TlInCl3 in R3 | DFT-HSE06 | calculated bandgap 2.68 eV
Co2Fe in C2/c, -1.2% uniaxial strain along [010] | PBEsol+DMFT | calculated bandgap 0.00 eV
W2Mo2S7Se in P3m1, (0001)-plane biaxial strain: -0.75% | HSE06+D3(BJ) | calculated bandgap 1.10 eV
AgAuBi2O4 in C2/m | DD-RSH-CAM+SOC | calculated bandgap 2.53 eV
GeO2 in I-4m2 | HSEsol | calculated bandgap 5.73 eV; vs expt.: GeO2 (rutile, P42/mnm): band gap = 4.68 eV (10 K, optical absorption)
Ag2ZnCd in I-4m2, cell parameters taken from Ag2ZnIn | DFT-PBEsol | calculated bandgap 0.00 eV
SnGe8Pb3 in Pmm2 | DFT (LDA) | calculated bandgap 0.00 eV
Sc2Se3 in R-3 | r²SCAN-L | calculated bandgap 1.18 eV; vs expt.: Sc2Se3 (Fddd): band gap = 2.13 eV
Ga3AlBN5 in R3m | DFT-PBEsol | calculated bandgap 2.41 eV
NiS in Fm-3m | DFT-PBEsol | calculated bandgap 0.00 eV; vs expt.: NiS (hexagonal NiAs-type, low-temperature phase, P63/mmc): band gap = 0.15 eV (single crystal, optical reflectivity)
EuScZn4 in Pmmm | PBEsol+SOC | calculated bandgap 0.00 eV
LaTiPd2Zn in I-4m2 | DFT-HSE06 | calculated bandgap 0.00 eV